zincblende zinc sulphide (space group F-43m), +3% shear deformation between [110] and [001] by HSE06@PBE => calculated minimum direct band gap 3.297 eV [measured: unstrained ZnS (F-43m): band gap = 3.7 eV (295 K, optical transmission)]
Li2Zn (space group I4/mmm) by PET-OMAD-S (machine-learned potential) => formation energy per atom -0.09 eV per atom
cubic MgAgN (space group F-43m) by PET-OMat-S (machine-learned potential) => formation energy per atom 0.21 eV per atom
trigonal In2Ga3AlAs6 (space group P3m1) by SevenNet-0 (machine-learned potential) => atomic volume 25.7 Å^3/atom
monoclinic WMoS2Se2 (space group Cm), uniaxially strained by +2.4% along [001] by PET-OMAD-S+D3(BJ) (machine-learned potential) => atomic volume 17.8 Å^3/atom
hexagonal Li3Bi (lithium bismuthide) (space group P63/mmc), +2.4% [11-20] uniaxial strain, lateral dimensions fixed by DFT (PBEsol) (remark: doubtful) => static dielectric constant 14.6
trigonal HfZrS3Se (space group P3m1), +2% [0001] uniaxial strain, lateral dimensions fixed by PBE+D3(BJ) => average electron effective mass 0.50 mₑ
B2 ruthenium aluminide by DFT-LDA => atomic volume 12.9 Å^3/atom [measured: volume = 13.39 Å³/atom (diffraction)]
W2S3Se, atomically thin sheet, uniaxial strain εxx = -1.5%, x ∥ shortest lattice vector by GFN1-xTB (tight binding) => average electron effective mass 0.44 mₑ
theta-aluminum oxide (space group C2/m), uniaxially strained by +2% along [001] by DFT (PBEsol) => first-shell O bond distance (max.) 2.005 angstrom, mean transverse normal strain -0.690 %
CuPt-ordered Ga2PAs by DFT (PBE) => a-axis length 3.977 angstrom, length of lattice vector c 19.49 angstrom, D_calc 4.578 g/cm^3, average nearest-neighbour interatomic distance 2.411 angstrom, min. As–1NN distance 2.454 angstrom, first-shell As bond distance (max.) 2.484 angstrom
InAl4Sb5 (space group R3m), at 3 GPa by DFT (PBEsol) (remark: doubtful: two programs disagree under PBEsol) => average electron effective mass 0.33 mₑ